Simulation summary

Task: estimate the PBEsol+DMFT result for Cr2AlC in R-3m.
Answer: theoretical band gap 0.00 eV
As measured, Cr2AlC (MAX phase) has a band gap of 0 eV (metallic, no gap).

Q: What does HSE06 hybrid DFT give for VSn in I4/mmm?
A: The theoretical band gap is 0.00 eV.

Task: estimate the MVS result for a 2D form of HfSTe in Pm (layer count 1) (remark: doubtful: the cells may differ in a second way, such as a distortion that only some of them made, so their differences needn't come from the stated change).
Answer: theoretical band gap 0.56 eV

Q: What does r2SCAN meta-GGA give for Li4BaBi2 in R-3m?
A: The theoretical band gap is 0.76 eV.

Q: What does r²SCAN+SOC give for the (0 1 0) surface plane of Nb3Mo2Ru in Cmmm (13.5 Å slab)?
A: The theoretical band gap is 0.00 eV.

Q: What does DFT-LDA give for LaLuW3O12 in Cc?
A: The theoretical band gap is 3.63 eV.

Task: estimate the vdW-DF3-opt1 result for the (1 1 0) surface plane of RuSn in Pm-3m (4.5 Å slab).
Answer: theoretical band gap 0.00 eV

Q: What does HSE06 hybrid DFT give for Co3GaAl2 in P4/mmm?
A: The theoretical band gap is 0.00 eV.

Q: What does HSE06 hybrid DFT give for the (0 1 0) surface plane of AgBi2O3F in P21/m (3.5 Å slab)?
A: The theoretical band gap is 3.81 eV.

Task: estimate the SCAN result for Nb2TiVO8 in Cmmm.
Answer: theoretical band gap 0.00 eV

Task: estimate the AM05 result for the (0 0 1) surface plane of TiGeO4 in P21/c (7.4 Å slab).
Answer: theoretical band gap 1.77 eV

Task: estimate the N12-SX result for Fr2KAlCl6 in Fm-3m.
Answer: theoretical band gap 6.11 eV

Q: What does r²SCAN+D3(BJ) give for the (100) surface of GaAl2N3 in I-4m2 (6.3 Å film)?
A: The theoretical band gap is 2.66 eV.
When GaAl2N3 (alloy, P63mc) is measured, the band gap is 4.87 eV (film, optical transmittance and reflectance).

Task: estimate the HSE06 hybrid DFT result for Hf2TiVTa4Ge4 in Amm2.
Answer: theoretical band gap 0.00 eV

Task: estimate the rVV10 result for FeNb2Te5S in Cm.
Answer: theoretical band gap 0.00 eV

Task: estimate the HISS result for the (1 1 0) surface plane of CdSn3Te4 in P4/mmm (6.2 Å slab) (remark: doubtful).
Answer: theoretical band gap 0.51 eV
Experiment gives CdSn3Te4 (rock salt, Fm-3m) an optical gap of 0.8 eV (film, direct, optical transmittance).

Task: estimate the r²SCAN+rVV10 result for NiSn in P6/mmm.
Answer: theoretical band gap 0.00 eV

Task: estimate the HSEsol result for a (010) surface slab of Sc5HfZn6 (~14 Å thick ({110} of the parent cubic lattice), outermost Sc replaced by Y).
Answer: theoretical band gap 0.00 eV

Q: What does DFT-LDA give for the (1 1 0) surface plane of TiAuAl in F-43m (12.8 Å slab)?
A: The theoretical band gap is 0.00 eV.

Q: What does r2SCAN meta-GGA give for the (11-20) surface of Cd3Zn2SSe4 in R3m (4.1 Å film)?
A: The theoretical band gap is 2.48 eV.

Task: estimate the DFT (PBEsol) result for the (0 0 1) surface plane of Rh8Ni in I4/mmm (7.5 Å slab).
Answer: theoretical band gap 0.00 eV

Q: What does r2SCAN meta-GGA give for InAl4N2P3 in R3m?
A: The theoretical band gap is 0.21 eV.

Q: What does r2SCAN meta-GGA give for CoNi3B4 in Pm?
A: The theoretical band gap is 0.00 eV.

Q: What does HSE06 hybrid DFT give for Ag2Nb2SeS5 in Cm (remark: doubtful)?
A: The theoretical band gap is 0.27 eV.

Q: What does PBEsol+DMFT give for the (0 0 1) surface plane of ScNi4As2 in P42/mnm (3.7 Å slab)?
A: The theoretical band gap is 0.00 eV.

Q: What does HSE06 hybrid DFT give for a (10-10) film of ZrNi2Si (about 10 Å thick (on the ordered crystal's own axes), with Pd for the outermost Ni)?
A: The theoretical band gap is 0.00 eV.

Q: What does HISS give for a 2D form of AsP in P3m1 (4-layer)?
A: The theoretical band gap is 0.62 eV.
When bulk P0.5As0.5 (alloy, Cmce) is measured, the band gap is 0.26 eV (absorption edge from polarised infrared reflection).

Task: estimate the HSE06 hybrid DFT result for the (11-20) surface plane of Tl2MnSnCl6 in R-3 (11.1 Å slab) (remark: not the ground state).
Answer: theoretical band gap 3.43 eV

Q: What does DFT (PBEsol) give for the (0 0 1) surface plane of Hf2IrPd in C2/m (13.3 Å slab)?
A: The theoretical band gap is 0.00 eV.

Task: estimate the HSE06 hybrid DFT result for the (1 0 0) surface plane of AgGaS2 in Pmn21 (5.8 Å slab).
Answer: theoretical band gap 2.79 eV
Measurements on bulk AgGaS2 (I-42d) find a band gap of 2.7 eV (300 K, thermal gap).

Q: What does HISS give for HfTi2SiC4 in P3m1?
A: The theoretical band gap is 1.68 eV.

Q: What does HSE06 hybrid DFT give for Ca4In2Ga2PN3 in I4mm?
A: The theoretical band gap is 0.00 eV.